CeWO4Cl in Pc, no. 7
functional: revPBE+D3
remark: D3 may have made this false
formation enthalpy: -2.50 eV per atom

CdCl2-type nickel chloride in R-3m, no. 166
functional: MS2
formation enthalpy: -0.98 eV per atom
lab value: formation enthalpy -1.09 eV/atom (298 K)

Na3Sn2ClF6 in R-3c
functional: r²SCANh
formation enthalpy: -2.59 eV per atom

C15 TaCo2
functional: BEEF-vdW, with its ensemble's spread
formation enthalpy: -0.17 eV per atom

rock-salt rubidium hydride
functional: RPBE
formation enthalpy: -0.11 eV per atom
lab value: formation enthalpy -12 kcal/mol, or -0.26 eV/atom (rock-salt, 298 K)

B2 cobalt aluminide in Pm-3m, no. 221
functional: PET-OMat (a learned potential that was trained on PBE), at its own relaxed structure and not DFT's
formation enthalpy: -0.61 eV per atom
lab value: formation enthalpy -110.5 kJ/mol (cubic, 298 K)

Sr5Nb4O15 in P-3c1
functional: r²SCAN+rVV10
formation enthalpy: -3.28 eV per atom

silver gallium telluride in I-42d, no. 122
functional: rev-vdW-DF2
formation enthalpy: -0.22 eV per atom
lab value: formation enthalpy -140.2 kJ/mol

L12 PdAu3 in Pm-3m
functional: HSE06+D3
formation enthalpy: -0.10 eV per atom
lab value: PdAu3 (alloy, Fm-3m): formation enthalpy -32 kJ/mol (298 K, direct reaction calorimetry)

strontium hydroxide in Pnma, no. 62
functional: GGA-PBE
formation enthalpy: -1.83 eV per atom
lab value: formation enthalpy -959 kJ/mol (298 K)

α-VIr in Cmmm, no. 65
functional: r²SCAN+D3
formation enthalpy: -0.61 eV per atom

Li2In2GeSe6 in Cc, no. 9
functional: MS2
formation enthalpy: -0.73 eV per atom

YNiAl in P-62m, no. 189
functional: PBE+D3
formation enthalpy: -0.61 eV per atom

niningerite (magnesium sulfide)
functional: r²SCAN+D4
formation enthalpy: -1.72 eV per atom
lab value: formation enthalpy -346 kJ/mol (298.15 K)

K2EuGeSe5 in P21/c, no. 14
functional: r²SCAN0
formation enthalpy: -1.26 eV per atom

defect chalcopyrite mercury indium selenide
functional: HSE06
formation enthalpy: -0.59 eV per atom

calcium metagermanate perovskite in Pnma, no. 62
functional: GGA-PBEsol
formation enthalpy: -2.35 eV per atom
lab value: CaGeO3 (P-1): formation enthalpy -1280 kJ/mol (298 K, thermochemical tables)

chalcopyrite copper indium telluride
functional: BEEF-vdW
formation enthalpy: -0.27 eV per atom
lab value: formation enthalpy -107.1 kJ/mol, or -0.2775 eV/atom

olivine cobalt orthosilicate
functional: B3LYP
formation enthalpy: -2.15 eV per atom
lab value: formation enthalpy -1406.7 kJ/mol (olivine, 298.15 K)

potassium trihydrogen selenite in Pbcn, no. 60
functional: revPBE
formation enthalpy: -0.94 eV per atom
lab value: formation enthalpy -1329.1 kJ/mol, or -1.1479 eV/atom (polycrystal, 298.15 K, solution calorimetry)

perovskite barium zirconium sulfide
functional: r²SCAN
formation enthalpy: -2.14 eV per atom

FeV2O4 in Fd-3m
functional: r²SCAN+D3
remark: D3 may have made this false
formation enthalpy: -2.32 eV per atom

hexagonal lanthanum bromide
functional: vdW-DF2
formation enthalpy: -2.12 eV per atom
lab value: formation enthalpy -907.3 kJ/mol (powder, 298.15 K, solution calorimetry in HCl)

antifluorite beryllium carbide
functional: OFR2
formation enthalpy: -0.23 eV per atom
lab value: formation enthalpy -117 kJ/mol (at 298 K, by solution calorimetry)

Ag2GeS3 in Cmc21, no. 36
functional: vdW-DF2
formation enthalpy: -0.28 eV per atom
lab value: formation enthalpy -198 kJ/mol, or -0.342 eV/atom (298 K, EMF)

CuCd(SeO3)2 in P21/c, no. 14
functional: vdW-DF-cx
formation enthalpy: -0.88 eV per atom

KSbSe2 in P-1, no. 2
functional: HSEsol
formation enthalpy: -0.75 eV per atom

CsSc(SeO3)2 in Pnma
functional: GGA-PBEsol
formation enthalpy: -1.81 eV per atom

Tl2O in R-3m
functional: PET-OMATPES (a learned potential that was trained on r²SCAN), at its own relaxed structure and not DFT's
formation enthalpy: -0.67 eV per atom
lab value: formation enthalpy -179 kJ/mol

NbS2Cl2 in C2/m
functional: rev-vdW-DF2
formation enthalpy: -1.18 eV per atom

MnP-type rhodium germanide
functional: revTPSS
formation enthalpy: -0.60 eV per atom
lab value: formation enthalpy -113.8 kJ/mol, or -0.5897 eV/atom (direct synthesis calorimetry)

berthierite (FeSb2S4) in Pnma, no. 62
functional: GGA-PBE
formation enthalpy: -0.22 eV per atom
lab value: formation enthalpy -256.2 kJ/mol, or -0.3793 eV/atom (298.15 K, critical compilation of equilibrium and calorimetric data)